crystal, symmetry, system, functional, remark, result, expt.
NdCrSb3, Pbcm, -, DFT (PBE), -, cell volume per atom 25.1 Å³ per atom, -
potassium calcium iodide, P4/mbm, -, r2SCAN meta-GGA, -, enthalpy of formation -1.90 eV atom⁻¹, -
Na2Ga2Se3Te, P3m1, -, r²SCAN+D3(BJ), -, cell volume per atom 28.1 Å³ per atom, -
zirconium dialuminide, Fd-3m, -, DFT (PBE), "doubtful: differences from other cells or methods may come from unequal k-meshes, smearings or other settings", softest optical mode frequency at q = 0 (negative if unstable) 152.2 1/cm, -
α-Ta5Si3, I4/mcm, started as Fmmm, MACE-MPA-0 (machine-learned potential), -, cell volume per atom 15.8 Å³ per atom, volume 15.44 Å³/atom (diffraction)
Sr2AlFeO6, P4/mmm, -, PET-OMat-S (machine-learned potential), without LO-TO splitting, highest phonon wavenumber at q = 0 (without LO–TO splitting) 564 1/cm, -
BC2N, Pmm2, -0.75% (100) biaxial strain, HSE06@PBE, -, calculated energy gap 2.85 eV, unstrained BC2N (phase not stated): band gap 2.0 eV
ordered AlP0.2As0.8, Cm, -, GFN1-xTB (tight binding), -, Debye characteristic temperature from elastic data 346.0 K, -